r²SCAN predicts that Pd4Au5 [C2/m] has a density of 15.95 g/cm³, an energy above competing phases of -1 meV/atom, a cohesive energy of 3.83 eV/atom and a states at Fermi level of 0.30 per eV per atom. r2SCAN, Reuss's bound at 300 K predicts that PdBi [P6$_{3}$/mmc, No. 194] has a Reuss bulk modulus at 300 K by r2SCAN of 93.8 GPa. r²SCAN gives Pd$_{2}$ZnAl [Fm$\bar{3}$m, No. 225] a volume of 14.1 Å³ per atom. Eliashberg theory (on r2SCAN's linear response, with PBEsol's spin-orbit correction) gives In$_{4}$GaPb$_{5}$ [P4/m, No. 83] (spin-orbit: if heavy) a superconducting temperature by isotropic Eliashberg theory of 7.0 K, a superconducting temperature by anisotropic Eliashberg theory in r2SCAN, with any correction for spin-orbit coupling of 7.0 K, an electron-phonon coupling λ of 2.68, a logarithmic mean energy of the phonons that couple in r2SCAN, with any correction for spin-orbit coupling of 2.8 meV, a Sommerfeld coefficient γ in r2SCAN, with any correction for spin-orbit coupling of 40.32 mJ/(mol K²) and a London penetration depth without defects in r2SCAN, with any correction for spin-orbit coupling of 61 nm. Boltzmann equation in r2SCAN+rVV10 predicts that NaBiTeSe [R-3m] has a share of the lattice thermal conductivity that is tunnelling between modes at 300 K by the Boltzmann equation in r2SCAN of 19.22 %, a ratio of the best direction's lattice thermal conductivity to the worst's at 300 K by the Boltzmann equation in r2SCAN of 1.86, a lattice thermal conductivity in its worst direction at 300 K by the Boltzmann equation in r2SCAN of 0.74 W/(m K), a mean width of the phonons, as a share of their frequency, at 300 K by the Boltzmann equation in r2SCAN of 5.25 % and a mean lattice thermal conductivity at 300 K by the Boltzmann equation in r2SCAN of 1.17 W/(m K). r2SCAN+rVV10 gives the (0001) face of MgIn$_{2}$S$_{4}$ [R$\bar{3}$m, No. 166] a surface energy of 0.13 J/m². r²SCAN predicts that MnPtGe [F$\bar{4}$3m, No. 216] has a largest atomic moment of 3.87 μB, a magnetisation of 0.82 T, a size of the spin polarisation at Fermi level of 12 % and a lead of parallel spins over the best other order of 34 meV per magnetic atom. Measurements on MnPtGe (P-62c) find a saturation moment per atom of 1.1 μB (powder, 1.8 K, SQUID magnetometry). r2SCAN+U gives Mn$_{2}$PdO$_{6}$ [Pbcn, No. 60] a shear modulus of 127 GPa and a Young's modulus of 320 GPa.